First-principles data

We ran r2SCAN+rVV10 on CuIn₂Ga₂Sb₂PTe₂ (I4̄m2, no. 119) and found that its volume is 28.3 Å³ per atom.

When NbAl₃ (Pm3̄m, no. 221) is calculated with r2SCAN, the volume is 15.7 Å³ per atom.

When LiAcN (P4/nmm, no. 129) is calculated with r2SCAN, the volume is 23.8 Å³ per atom.

We ran r2SCAN on La₂Ni₃ (Cmce, no. 64) and found that its volume is 18.9 Å³ per atom. In the lab, La2Ni3 (Cmce) shows a volume of 19.68 Å³/atom (diffraction).

We ran r2SCANh on NdGaSb₂ (I4̄2d, no. 122) and found that its volume is 26.7 Å³ per atom.

We ran r2SCAN on Rh₇Ge (Fm3̄m, no. 225) and found that its volume is 13.8 Å³ per atom.

When Cu₂InAlTe₄ (I4̄, no. 82) is calculated with HSE06+D3, the volume is 27.6 Å³ per atom.

When Hf₂CuSi₂ (C2/m, no. 12) is calculated with r2SCAN, the volume is 15.8 Å³ per atom.

When fluorite-type PtAl2 (Fm-3m) is calculated with r2SCAN, the volume is 17.1 Å³ per atom. Measurements on it find a volume of 17.20 Å³/atom (diffraction).

We ran r2SCAN on spinel Mg₂GeO₄ and found that its volume is 10.0 Å³ per atom. Experiment gives it a volume of 10.01 Å³/atom (diffraction).

When GdTa₃O₉ (P2₁/m, no. 11) is calculated with r2SCAN, the volume is 12.6 Å³ per atom.

We ran r2SCAN on Hf₃Ni₄As₄ (Pm, no. 6) and found that its volume is 15.8 Å³ per atom.

When Zn₄TeSe₂S (I4̄2m, no. 121) is calculated with HSE06+D3, the volume is 22.6 Å³ per atom.

We ran r2SCAN on Zr₂TiO₆ (Pbcn, no. 60) and found that its volume is 10.9 Å³ per atom.

We ran r2SCANh on Ti₇Sn₁₆SiO₃₂ (I222, no. 23) and found that its volume is 15.1 Å³ per atom.

We ran r2SCAN on Ba₂CuS₃ (Immm, no. 71) and found that its volume is 26.9 Å³ per atom.

When Hg₅TeSe₄ (R3m, no. 160) is calculated with r2SCAN+rVV10, the volume is 30.1 Å³ per atom.

We ran r2SCAN on Ca₂Mn₃O₈ (R3̄m, no. 166) and found that its volume is 11.6 Å³ per atom. Experiment gives Ca2Mn3O8 (C2/m) a volume of 11.53 Å³/atom (diffraction).

We ran r2SCAN on PbLu₂O₂ (I4/mmm, no. 139) and found that its volume is 19.4 Å³ per atom.

We ran r2SCAN on BaMg₆Si₂ (C2/m, no. 12) and found that its volume is 24.7 Å³ per atom.

We ran HSEsol on MnSc₇In₈Se₁₆ (C2/m, no. 12) and found that its volume is 24.3 Å³ per atom.

When AgCuZnSnSe₄ (I4̄, no. 82) is calculated with r2SCAN, the volume is 24.6 Å³ per atom.

When Sr₃Rh₂Sn₇ (Cmmm, no. 65) is calculated with r2SCAN, the volume is 26.6 Å³ per atom.

We ran r2SCAN on La₃Zn₂ (I4/mmm, no. 139) and found that its volume is 28.7 Å³ per atom.

We ran HSEsol on CoTi7(CO3)16 (P-1) and found that its volume is 11.8 Å³ per atom.

When Mg₃Pt₂In (Fd3̄m, no. 227) is calculated with r2SCAN, the volume is 18.9 Å³ per atom.

When Zn₂BeO₃ (Imm2, no. 44) is calculated with r2SCAN+rVV10, the volume is 9.9 Å³ per atom.

We ran r2SCAN on W₁₈O₄₉ (P2/m, no. 10) and found that its volume is 13.2 Å³ per atom. Experiment gives W18O49 (P2/m) a volume of 13.13 Å³/atom (diffraction).

We ran r2SCAN on YNiB₄ (I4/mmm, no. 139) and found that its volume is 10.0 Å³ per atom.

We ran r2SCANh on CaMg₁₅Ge₈Si₈N₃₂ (P1, no. 1) and found that its volume is 11.2 Å³ per atom.

When AgMgGaTe3 (Cm) is calculated with HSE06, the volume is 31.9 Å³ per atom.

We ran r2SCAN on ScPdAg2 (I4/mmm) and found that its volume is 17.1 Å³ per atom.